Computed values

## Hg₂PI (R3m, No. 160)
PBE+D3 results
remark: doubtful
density of states within about 0.2 eV of the Fermi level: 0.058 states/eV per atom

## In6P5Sb (Cm), +1% uniaxial strain along [100]
PET-OMAD-S (machine-learned potential) results
volume: 26.8 Å³ per atom

## MgSiO3 (Cm)
MACE-MPA-0 (machine-learned potential) results
remark: without LO-TO splitting
highest zone-center phonon: 985 cm⁻¹
measured: MgSiO3 (R-3): highest zone-centre phonon = 802 cm⁻¹ (powder, 293 K, Raman spectroscopy)

## tetragonal perovskite BaTiO₃, lattice parameters set to PbTiO₃ values
LDA results
theoretical smallest direct gap: 2.066 eV
measured: unstrained BaTiO3 (tetragonal, P4mm): smallest direct gap = 3.13 eV (single crystal, 298 K, from k^2 extrapolation, optical absorption edge)

## Pt₂Ni₂GeSi (Cm, No. 8)
SevenNet-l3i5 (machine-learned potential) results
remark: doubtful: it relaxed to a cell whose proportions differ from the given one's by over 8%
volume: 14.8 Å³ per atom

## O3-NaCoO₂, at p = 20 GPa
LDA (VWN) results
hole mass (harmonic mean over directions): 3.288 m_e

## MnNbI₆ (P3̄1m, No. 162)
MACE-MPA-0 (machine-learned potential) results
remark: doubtful: it includes the strain energy of another functional's geometry
formation energy: -0.61 eV per atom

## IrCo4Si10 (I4/mmm)
MACE-MPA-0 (machine-learned potential) results
formation energy: -0.49 eV per atom

## CsLiCdF₄ (P4/mmm, No. 123), lattice parameters set to CsLiCoF₄ values
r2SCAN+rVV10 results
hole mass (harmonic mean over directions): 1.168 m_e

## HfZrSe4 (P4/mmm)
rSCAN results
remark: doubtful
density of states within about 0.2 eV of the Fermi level: 0.205 states/eV per atom

## LaYAl₂O₆ (R32, No. 155)
PBEsol results
remark: doubtful: it includes the strain energy of another functional's geometry
formation energy: -3.48 eV per atom

## CuPt-ordered Ga₀.₅Al₀.₅As
PBEsol results
theoretical band gap: 0.81 eV

## PbCdSeTe (R3m, No. 160)
PBE+D3(BJ) results
lowest optical phonon at the zone centre (negative if imaginary): 16.19 cm⁻¹

## ScLaBiFeO₆ (R3, No. 146), -1.5% [0001] uniaxial strain
r2SCAN results
remark: not the ground state
volume: 12.8 Å³ per atom

## Cd4Hg4Te7Se (P3m1)
PBEsol results
lattice constant a: 9.126 Å
lattice constant c: 7.476 Å
density: 6.850 g/cm³
mean distance to the nearest neighbour: 2.765 Å
shortest distance from Se to its first shell of neighbours: 2.673 Å
longest distance from Se to its first shell of neighbours: 2.686 Å

## Au (Fm-3m)
revPBE results
volume: 18.3 Å³ per atom
measured: volume = 16.96 Å³/atom (diffraction)

## MgCdCl4, sheet
r2SCAN results
ionization energy: 8.31 eV

## ordered Mo₀.₅W₀.₅Te₂, ultrathin sheet
r2SCAN results
ionization energy: 4.90 eV

## cubic perovskite YAlO₃
LDA results
hole mass (harmonic mean over directions): 0.718 m_e
shear modulus (Hill average): 157.8 GPa
Young's modulus (Hill average): 385.8 GPa
elastic constant C11: 435.9 GPa
elastic constant C12: 129.0 GPa

## MgZnO2 (R-3m)
HSE06@PBE results
theoretical smallest direct gap: 5.151 eV
measured: MgZnO2 (alloy, P63mc): band gap = 4.5 eV (film)

## ZnSiO₃ ilmenite, -0.75% [11̄00] uniaxial strain
PBE results
energy relative to the unstrained cell: 0.493 meV/atom
uniaxial stress, positive in tension: -2.210 GPa

## MgCd2HgTe4 (Cm)
PBEsol results
electron effective mass: 0.06 electron masses

## hexagonal Ag2O (P-3m1), -2% uniaxial strain along [11-20]
PET-MAD-S 1.6 (machine-learned potential) results
volume: 14.1 Å³ per atom
measured: unstrained Ag2O (Pn-3m): volume = 17.98 Å³/atom (diffraction)

## Ca2ZnN2 (I4/mmm)
HSE06 results
theoretical band gap: 1.61 eV
measured: band gap = 1.6 eV (crystalline Ca2ZnN2, powder)